{"formula": "FeCo2Si", "sg": "Cmcm", "xc": "r²SCAN", "largest atomic magnetic moment [μ_B]": 3.12, "magnetic polarization J [T]": 1.57, "magnitude of the spin polarisation of the Fermi-level density of states [%]": 26, "energetic preference for ferromagnetism over the lowest-lying alternative ordering [meV per magnetic atom]": 134, "lab value": "FeCo2Si (L21, Fm-3m): saturation magnetisation = 1.508 T; FeCo2Si (L2_1 full Heusler, Fm-3m): ordered moment = 2.6 μB (for Fe, 300 K, XMCD at L2)"}
{"formula": "InAlN2", "sg": "Pna21", "xc": "r²SCAN+rVV10", "volume per atom [Å³/atom]": 12.7}
{"formula": "SrBeF4", "sg": "I41/a", "xc": "a hybrid's calculation of manganese's light (HSE06 ΔSCF on r²SCAN+U's structure, scaled to measurement)", "Mn²⁺ emission energy [eV]": 2.52}
{"formula": "In4ZnCdSe4S4", "sg": "F-43m", "xc": "HSE", "theoretical lowest direct bandgap [eV]": 1.84}
{"formula": "TiVN2", "sg": "R-3m", "xc": "r²SCAN", "volume per atom [Å³/atom]": 9.3}
{"formula": "K4Na2O6", "sg": "Pbca", "xc": "HSE06+D3", "volume per atom [Å³/atom]": 16.1}
{"formula": "Al8HfC7", "sg": "R-3m", "xc": "r²SCAN", "total magnetic moment per atom [μB/atom]": 0.00}
{"formula": "Zr14Hf5ScLiO39 (011) surface", "sg": "P1", "xc": "r²SCAN", "remark": "may be polar", "surface formation energy [J m⁻²]": 1.26}
{"formula": "Na4Li3Ba8AgTe8F8", "sg": "Pmm2", "xc": "HSE", "theoretical band gap [eV]": 3.23}
{"formula": "mercury telluride (HgTe)", "sg": "Pnnm", "xc": "r²SCAN+rVV10", "total magnetic moment per atom [μB/atom]": 0.00}
{"formula": "BiPbV46", "sg": "P4/mmm", "xc": "GGA-PBEsol", "bulk modulus B [GPa]": 190}
{"formula": "Mg16Sr15Si16", "sg": "I4mm", "xc": "r²SCAN", "modulus of rigidity (G) [GPa]": 31, "elastic modulus [GPa]": 75}